Simulation summary

hexagonal Co10Sb3 [P63/mmc] by r²SCAN → mean atomic volume 14.7 Å3/atom
monoclinic CdGa7Al7PbAs16 [C2] by r²SCAN → mean atomic volume 23.6 Å3/atom
trigonal Lu2O2Se [P-3m1] by r2SCAN+rVV10 → mean atomic volume 16.0 Å3/atom
trigonal LiHf2N3 [P-3m1] by r²SCAN → mean atomic volume 11.6 Å3/atom
rhombohedral Sr3Sn2Se2S3 [R-3m] by r²SCAN → mean atomic volume 27.8 Å3/atom
beta-FeB [Pnma] by r²SCAN → mean atomic volume 8.1 Å3/atom; vs expt.: volume = 8.23 Å³/atom (300 K, diffraction)
tetragonal Be3WN4 [I-42m] by HSE → mean atomic volume 8.9 Å3/atom
orthorhombic ZnMoTeO6 [P21212] by HSE → mean atomic volume 13.7 Å3/atom; vs expt.: volume = 13.16 Å³/atom (293 K, diffraction)